Calculated properties

BiPS4 (Ibca) was studied in r2SCAN+rVV10, where its V/N equals 23.9 Å^3/atom. As measured, it has a volume of 24.13 Å³/atom (diffraction).

Within PBEsol with ACBN0's U's, monoclinic Cs2Hg2NiBr8 (cesium mercury nickel bromide) (C2/m, no. 12) is found to have a theoretical energy gap E_g at the ACBN0 level of 1.84 eV.

Ag2Hf(PO4)2 (P-3) was studied in r2SCANh, where its V/N equals 14.1 Å^3/atom.

Within DFT-r2SCAN, the (201) surface plane of monoclinic Li2Cd2O3 (lithium cadmium oxide) (C2/m, no. 12) is found to have an E_vac − E_VBM of 4.23 eV.

Within DD-r2SCANH with spin-orbit coupling, KNb3O8 (P21/m) is found to have a theoretical energy gap of 6.23 eV. As measured, KNb3O8 (Cmcm) has a band gap of 3.7 eV (powder).

Within r2SCAN+U, In2V2O7 (Fd-3m) is found to have a V/N of 10.8 Å^3/atom.

Within DFT-r2SCAN, tetragonal Cu-Al compound CuAl5 (P4/mmm, no. 123) is found to have a v_F (rms) of 12.45 10⁵ m/s, a plasma energy along the a direction of 10.15 eV, a Drude plasma frequency for E ∥ b of 10.15 eV and an unscreened plasma frequency along c of 8.82 eV.

The (102) surface of AgZn2AlS4 (I-42m) was studied in DFT-r2SCAN, where its surface formation energy equals 0.56 J m-2.

The (10-14) surface plane of rhombohedral ThNbC2 (thorium niobium carbide) (R-3m, no. 166) was studied in DFT-r2SCAN, where its surface formation energy equals 1.08 J m-2.

Within DFT-r2SCAN, tetragonal SSi3Th4 (I4/mmm, no. 139) is found to have a V/N of 26.8 Å^3/atom.

Within DFT-r2SCAN, MnRu6Si5 (P-3m1) is found to have a shear modulus μ of 117 GPa and an E of 307 GPa.

rhombohedral RbNa2Ag3P2 (rubidium sodium silver phosphide) (R-3m, no. 166) was studied in r2SCAN+rVV10, where its shear modulus μ equals 19 GPa and its E equals 48 GPa.

the (101) tetragonal Sc-Ta-Ru compound Sc3TaRu4 surface (I4/mmm, no. 139) was studied in DFT-r2SCAN, where its surface formation energy equals 2.45 J m-2.

Mg4ZnSe5 (R3m) was studied in r2SCAN+rVV10, where its flatness of the Wulff construction equals 1, its average surface energy of the equilibrium crystal shape equals 0.61 J m-2 and its ECS sphericity equals 0.90.

tetragonal PtSe (platinum selenide) (P42/mmc, no. 131) was studied in RPBE, where its DFT (RPBE) adsorption energy for O* equals 2.09 eV.

Within r2SCAN+rVV10, Rb2SiSeS2 (P-1) is found to have a V/N of 30.5 Å^3/atom.

Within DFT-r2SCAN, MgSi16O32 (P2/m) is found to have a density of 1.98 g/cm^3, an energy above the lowest-energy combination of other phases of 87 meV/atom and a cohesive energy of 6.32 eV atom⁻¹.

Within DFT-r2SCAN, hexagonal La-Mg-Al compound LaMgAl4 (P6/mmm, no. 191) is found to have an E_surf for the lowest-energy termination of the most easily formed face of 1.00 J m-2 and a work function ϕ of the energetically favoured termination of the easiest-to-form crystal face of 3.84 eV.

Within DFT-r2SCAN, the (100) orthorhombic Dy-Pd-Sn compound DyPdSn surface (Pnma, no. 62) is found to have an electron work function of 2.77 eV.

hexagonal GeNSc2 (P63/mmc, no. 194) was studied in r2SCAN, harmonic, where its frequency of the lowest-lying optic mode at the Brillouin-zone centre (r²SCAN, imaginary taken as negative) equals 91 cm⁻¹, its highest optical phonon frequency at the Gamma point calculated with r2SCAN without LO/TO splitting equals 473 cm⁻¹, its min. cell-doubling phonon freq. (r2SCAN, imaginary as negative) equals 53 cm⁻¹, its largest imaginary phonon frequency (r2SCAN, given as negative, 0 if none) equals 0 cm⁻¹, its max. phonon freq. (r2SCAN) equals 517 cm⁻¹ and its ⟨ω_ph⟩ (r2SCAN) equals 277 cm⁻¹.

CSeZr2 MAX phase (P63/mmc, no. 194) was studied in DFT-PBEsol, where its magnetic moment per atom equals 0.00 μB per atom.

the (01-12) rhombohedral Y-Mn-Co compound Y3MnCo8 surface (R-3m, no. 166) was studied in DFT-r2SCAN, where its surface formation energy equals 1.71 J m-2.

Within DFT-HSE06, tetragonal Cd3SiO5 (cadmium oxyorthosilicate) (P4/nmm, no. 129) is found to have a V/N of 13.0 Å^3/atom.

Within DD-r2SCANH with spin-orbit coupling, Ba3AlAs3 (Cmce) is found to have a theoretical energy gap of 1.46 eV.

The (102) surface of CaZn7Sn8As16 (I-4) was studied in DFT-r2SCAN, where its surface formation energy equals 0.65 J m-2.

Within DFT-r2SCAN, the (221) tetragonal Sm-Ir compound Sm5Ir3 surface (P4/ncc, no. 130) is found to have an electron work function of 2.81 eV.

Na3TlFe2O6 (C2/m) was studied in r2SCAN+U, where its bulk modulus equals 112 GPa.

Within DFT-PBEsol, a single boron impurity atom in orthorhombic Y4C5 (yttrium carbide) (Pbam, no. 55) is found to have an E_sol(B_C) of -0.31 eV, an E_sol(B_C) at the solubility limit of 0.72 eV and a change in supercell volume on replacing one carbon atom with boron of 3.6 Å3.

orthorhombic La-Sn-Bi compound LaSnBi (Cmcm, no. 63) was studied in DFT-PBEsol, where its E_surf for the lowest-energy termination of the most easily formed face equals 0.67 J m-2 and its work function ϕ of the energetically favoured termination of the easiest-to-form crystal face equals 3.53 eV.

Within DFT-r2SCAN, orthorhombic Sr2Zn3O5 (strontium zinc oxide) (Amm2, no. 38) is found to have a density of 5.16 g/cm^3, an energy above the lowest-energy combination of other phases of 107 meV/atom and a cohesive energy of 4.30 eV atom⁻¹.

Within r2SCAN+U, triclinic Ba8BiCr7F40 (barium bismuth chromium fluoride) (P1, no. 1) is found to have a V/N of 14.3 Å^3/atom.

orthorhombic Y-Mg-Os compound Y3Mg2Os (Cmmm, no. 65) was studied in DFT-r2SCAN, where its bulk modulus equals 57 GPa.